Computed values

CuAgIn4Sn4 (Amm2)
functional: HSE
volume per atom: 24 A^3/atom

NaZrO3 (No. 12)
functional: GGA-PBEsol
remark: doubtful
CBM effective mass: 1.42 m₀

YCuIn (No. 189)
functional: r²SCAN+D3(BJ)
calculated energy gap: 0.0 eV

Li2CdSnBr6 (No. 146), biaxially strained by -0.75% in the (10-10) plane
functional: M06-SX
calculated energy gap: 3.7 eV

Al3PAsSb (No. 20), external pressure of 4.5 GPa
functional: GGA-PBEsol
remark: without LO-TO splitting
ω_max(Γ): 453 cm⁻¹

zinc-blende CdSe
functional: optB88-vdW
volume per atom: 30 A^3/atom
experiment: CdSe (P63mc): volume 28.05 Å³/atom (diffraction)

ordered Al0.5Ga1.5Te3 (No. 1)
functional: B3LYP
calculated energy gap: 1.7 eV

ordered Mo0.5W0.5Si2 (No. 65)
functional: r²SCAN
density of states within about 0.2 eV of the Fermi energy: 0.069 states/eV per atom

Mg2ZnPb3Se3Te3 (P31m)
functional: rSCAN
calculated minimum direct energy gap: 1.284 eV

CaBeZn2S4 (No. 156)
functional: PET-OMat-S (machine-learned potential)
volume per atom: 21 A^3/atom

MgHg2Se3 (No. 186)
functional: PET-MAD-S 1.6 (machine-learned potential)
C44: 13.81 GPa
Poisson's ratio νH in the Hill approximation: 0.351
aggregate compressional wave velocity VP: 3.246 km/s
vt (polycrystal): 1.553 km/s
Debye temperature from elastic constants: 169.9 K

BaNi2P2 (No. 139), biaxially strained by +1.2% in the (001) plane
functional: CHGNet 0.3.0 (machine-learned potential)
lowest ω_opt(Γ) (< 0 if imaginary): 65.44 cm⁻¹